First-principles data

Calculations on PrZr3F15 (R3m) with r2SCAN yield an electronic permittivity of 2.43, a lowest optical vibration of 26 cm⁻¹, a highest vibration at Γ, with the longitudinal shift of 664 cm⁻¹, a largest principal refractive index of 1.56 and a largest principal Born charge of Zr of 5.26 e.

With HSE06, we obtain for phosphoryl nitride (PON) (Pna21, No. 33) an electronic permittivity of 2.93, a lowest optical vibration at Γ of 153 cm⁻¹ and a highest vibration at Γ, with the longitudinal shift of 1527 cm⁻¹.

With r2SCAN, we obtain for K2(BF4)F (P21/c) an electronic permittivity of 1.89.

Calculations on ordered PtSe0.5S1.5 (R-3m, No. 166) with r2SCAN yield an electronic permittivity of 12.08.

With r2SCAN, we obtain for dibismuth triselenide (Bi2Se3) (C2/m, No. 12) an electronic permittivity of 17.34. As measured, Bi2Se3 (R-3m) has an electronic permittivity of 29 (in the basal plane, 298 K, free-carrier (Drude) part separated, infrared reflectance oscillator fit).

With r2SCAN, we obtain for BeThO3 (P21/m, No. 11) an electronic permittivity of 4.04.

With HSE06, we obtain for NaIn2AlF6 (Fm-3m) an electronic permittivity of 3.01, a lowest optical vibration at Γ of 38 cm⁻¹ and a highest vibration at Γ, with the longitudinal shift of 593 cm⁻¹.

Calculations on Pb2OF2 (P42/mcm) with r2SCAN yield an electronic permittivity of 3.68, a lowest optical vibration of 65 cm⁻¹ and a highest vibration at Γ, with the longitudinal shift of 452 cm⁻¹.

Calculations on LaBi3S6 (P21/m, No. 11) with r2SCAN yield an electronic permittivity of 9.56.

With r2SCAN, we obtain for KCu2GaS3 (Ama2, No. 40) an electronic permittivity of 7.04, a lowest optical vibration of 51 cm⁻¹, a highest vibration at Γ, with the longitudinal shift of 416 cm⁻¹ and a frequency of K in step with its own copies of 76 cm⁻¹.

Calculations on potassium tetraoxorhenate(VII) (KReO4) (I41/amd, No. 141) with r2SCAN yield an electronic permittivity of 2.35, a lowest optical vibration at Γ of 21 cm⁻¹ and a highest vibration at Γ, with the longitudinal shift of 1009 cm⁻¹.

With r2SCAN, we obtain for beta-CdP2 (P43212) an electronic permittivity of 8.91, a lowest optical vibration at Γ of 40 cm⁻¹ and a highest vibration at Γ, with the longitudinal shift of 468 cm⁻¹. In the lab, CdP2 (tetragonal) shows an electronic permittivity of 7.7 (single crystal, along c, 300 K, infrared reflectivity oscillator fit).

With r2SCAN, we obtain for Lu2CCl2 (R-3m, No. 166) an electronic permittivity of 6.36.

With r2SCAN, we obtain for BaBiS2F (P21/m, No. 11) an electronic permittivity of 7.04.

With r2SCAN, we obtain for TiWO2F6 (Amm2) an electronic permittivity of 3.32.

With r2SCAN, we obtain for KGa2AlF6 (Fm-3m, No. 225) an electronic permittivity of 2.79, a lowest optical vibration at Γ of -104 cm⁻¹ and a highest vibration at Γ, with the longitudinal shift of 646 cm⁻¹.

With r2SCAN, we obtain for ordered K0.5Na0.5BeF3 (Cm, No. 8) an electronic permittivity of 1.79.

With r2SCAN, we obtain for BeAl2S4 (I-4, No. 82) an electronic permittivity of 4.70, a lowest optical vibration at Γ of 170 cm⁻¹, a highest vibration at Γ, with the longitudinal shift of 591 cm⁻¹ and a mean frequency of the polar vibrations of 348 cm⁻¹.

Calculations on AgScS2 (C2, No. 5) with r2SCAN yield an electronic permittivity of 8.07, a lowest optical vibration of 44 cm⁻¹, a highest vibration at Γ, with the longitudinal shift of 373 cm⁻¹ and a frequency of Ag in step with its own copies of 76 cm⁻¹.

With HSE06, we obtain for delafossite copper indium oxide (R-3m, No. 166) an electronic permittivity of 4.34, a lowest optical vibration at Γ of 126 cm⁻¹ and a highest vibration at Γ, with the longitudinal shift of 721 cm⁻¹.

Calculations on TlLu(SO4)2 (R-3) with r2SCAN yield an electronic permittivity of 2.92.

With r2SCAN, we obtain for orthorhombic germanium(II) sulfide (Pnma, No. 62) an electronic permittivity of 9.36, a lowest optical vibration of 35 cm⁻¹, a highest vibration at Γ, with the longitudinal shift of 343 cm⁻¹, a largest principal refractive index of 3.13 and a mean Born charge of Ge of 2.48 e. As measured, GeS (Pnma) has an electronic permittivity of 14.8 (along c).

Calculations on Be(N3)Cl (P-6) with r2SCAN yield an electronic permittivity of 2.57.

Calculations on LiMgSCl (Pmc21, No. 26) with r2SCAN yield an electronic permittivity of 3.04, a lowest optical vibration at Γ of 57 cm⁻¹ and a highest vibration at Γ, with the longitudinal shift of 450 cm⁻¹.

Calculations on SbTeCl (Pnma, No. 62) with r2SCAN yield an electronic permittivity of 9.02.

Calculations on TiCrRu2As2 (R3m, No. 160) with r2SCAN yield an electronic permittivity of 31.03, a lowest optical vibration of 108 cm⁻¹, a highest vibration at Γ, with the longitudinal shift of 330 cm⁻¹, a largest principal refractive index of 5.76 and a mean Born charge of Ru of -7.50 e.

Calculations on potassium tetrafluoroindate (KInF4) (Cmc21, No. 36) with r2SCAN yield an electronic permittivity of 2.01, a lowest optical vibration at Γ of 40 cm⁻¹, a highest vibration at Γ, with the longitudinal shift of 569 cm⁻¹ and a mean frequency of the polar vibrations of 93 cm⁻¹.

Calculations on RbMgHF2 (P4/mmm, No. 123) with r2SCAN yield an electronic permittivity of 2.44.

With r2SCAN, we obtain for CaZn(SeCN)4 (P1, No. 1) an electronic permittivity of 3.03, a lowest optical vibration at Γ of 20 cm⁻¹ and a highest vibration at Γ, with the longitudinal shift of 2205 cm⁻¹.

With r2SCAN, we obtain for TlAuCl4 (P-1) an electronic permittivity of 4.45.

With r2SCAN, we obtain for Al2TeO6 (P-31m) an electronic permittivity of 3.73, a lowest optical vibration at Γ of 270 cm⁻¹, a highest vibration at Γ, with the longitudinal shift of 856 cm⁻¹ and a mean frequency of the polar vibrations of 393 cm⁻¹.

Calculations on beta-dipotassium sulfate with r2SCAN yield an electronic permittivity of 2.28, a lowest optical vibration of 47 cm⁻¹, a highest vibration at Γ, with the longitudinal shift of 1189 cm⁻¹ and a width of negative permittivity between 770 and 1250 cm⁻¹ of 47 cm⁻¹.